{"formula": "B1 AlN", "xc": "PBEsol", "volume [Å³ per atom]": 8.3, "experimental value": "AlN (P63mc): volume = 10.43 Å³/atom (diffraction)"}
{"formula": "Ga2O3", "sg": "R-3", "case": "(11-20) surface, 7.6 Å film", "xc": "HSE06@PBE", "calculated smallest direct gap [eV]": 3.633, "experimental value": "bulk Ga2O3 (β, C2/m): smallest direct gap = 4.9 eV (ARPES)"}
{"formula": "ZnGeN2", "sg": "P3m1", "case": "(11-20)-oriented surface, 6.4 Å film", "xc": "PBE", "calculated smallest direct gap [eV]": 0.414, "experimental value": "bulk ZnGeN2 (orthorhombic, Pna21): band gap = 3.3 eV"}
{"formula": "1T-TiSe2", "sg": "P-3m1", "case": "Ta dopant on a Ti site, under -3.6% of biaxial strain in the (0001) plane, 1 in 9", "xc": "r²SCAN", "remark": "doubtful: it includes the strain energy of another functional's geometry", "substitution energy [eV]": 0.99}
{"formula": "δ-Al3Ni2", "case": "(0001)-oriented surface, 9.8 Å film", "xc": "r²SCAN", "density of states within about 0.2 eV of the Fermi level [states/eV per atom]": 0.228}
{"formula": "IrNi2Cu", "sg": "Pmmm", "xc": "PW91", "density of states within about 0.2 eV of the Fermi level [states/eV per atom]": 1.488, "mean Fermi velocity [10⁵ m/s]": 1.946}
{"formula": "SnSb", "sg": "Pmna", "xc": "PBEsol", "calculated band gap [eV]": 0.00, "experimental value": "SnSb (phase not stated): band gap = 0 eV (a metal, no gap)"}
{"formula": "CsCl-type IrGa", "sg": "Pm-3m", "case": "Si substituting for Ga, 1 in 16", "xc": "PBEsol", "substitution energy [eV]": 0.09}
{"formula": "Fe3Pt", "case": "(111) surface slab, about 11 Å thick, with Mn for the outermost Fe", "xc": "PBEsol", "mean distance to the nearest neighbour [Å]": 2.580, "height between the outermost atoms [Å]": 8.691, "distance from a replaced site to the nearest atom of the rest of the film [Å]": 2.594}
{"formula": "InGaSc2O6", "sg": "Cm", "xc": "LDA", "remark": "doubtful: it includes the strain energy of another functional's geometry", "formation energy [eV per atom]": -2.85}
{"formula": "β-Mn-type Mo3Al2C", "case": "B dopant on a C site, 1 in 4", "xc": "MACE-MPA-0 (machine-learned potential)", "substitution energy [eV]": -0.27}
{"formula": "2H-MoTe2", "sg": "P63/mmc", "case": "sheet, 3 layers", "xc": "r²SCAN+rVV10", "ionization potential [eV]": 4.96, "experimental value": "MoTe2 (P63/mmc): ionisation energy = 4.9 eV ((0001) face, photoemission)"}
{"formula": "PdNi", "sg": "C2/m", "xc": "PBEsol", "lattice constant a [Å]": 8.772, "lattice constant b [Å]": 2.661, "lattice constant c [Å]": 4.438, "density [g/cm³]": 10.88, "mean distance to the nearest neighbour [Å]": 2.510, "β of the conventional cell [°]": 103.4}
{"formula": "ThCr2Si2-type BaRh2As2", "sg": "I4/mmm", "case": "(101)-oriented surface, 11.5 Å film", "xc": "r²SCAN", "density of states within about 0.2 eV of the Fermi level [states/eV per atom]": 0.458}
{"formula": "Cs2PtCl3F3", "sg": "Fmm2", "case": "neutral Cl vacancy (site 2 of 2), 36-atom cell", "xc": "r²SCAN", "mean outward shift of the defect site's first shell of neighbours [Å]": -0.077, "largest shift of a host atom [Å]": 0.188}
{"formula": "TaVC2", "sg": "R-3m", "case": "(10-10)-oriented surface, 5.3 Å film", "xc": "r²SCAN", "surface energy [J/m²]": 3.38}
{"formula": "layered perovskite Cs3Sb2Br9", "case": "Pb dopant on a Sb site, 1 in 4", "xc": "PBE+D3(BJ)", "remark": "doubtful: it includes the strain energy of another functional's geometry", "substitution energy [eV]": 0.13}
{"formula": "LaYTa2O8", "sg": "C2", "xc": "PBEsol", "formation energy [eV per atom]": -3.34}
{"formula": "HgZnS2", "sg": "P3m1", "case": "Se substituting for S (site 2 of 6), 1 in 18", "xc": "HSE06@PBE", "calculated widest gap near the Fermi level [eV]": 0.968, "calculated gap between filled and empty levels [eV]": 0.968}
{"formula": "Cr2In", "sg": "I4/mmm", "case": "(110)-oriented surface, 10.6 Å film", "xc": "LDA", "density of states within about 0.2 eV of the Fermi level [states/eV per atom]": 1.035}
{"formula": "rocksalt SnTe", "sg": "Fm-3m", "case": "(001)-oriented surface, 6.3 Å film", "xc": "PET-OMat-S (machine-learned potential)", "surface energy [J/m²]": 0.08}
{"formula": "cubic CdTe", "sg": "F-43m", "case": "(110)-oriented surface, 13.8 Å film", "xc": "revTPSS", "ionization potential [eV]": 5.28, "experimental value": "ionisation energy = 5.78 eV ((110) face)"}
{"formula": "MoReSe4", "sg": "Cm", "xc": "PBE+D3(BJ)", "lattice constant a [Å]": 12.93, "lattice constant b [Å]": 3.232, "lattice constant c [Å]": 5.686, "density [g/cm³]": 8.458, "mean distance to the nearest neighbour [Å]": 2.513, "β of the conventional cell [°]": 98.77}
{"formula": "In5Al3N8", "sg": "Cm", "case": "neutral N vacancy (site 6 of 8), 32-atom cell, from the pure elements", "xc": "PET-OMat-S (machine-learned potential)", "formation energy [eV]": 2.49}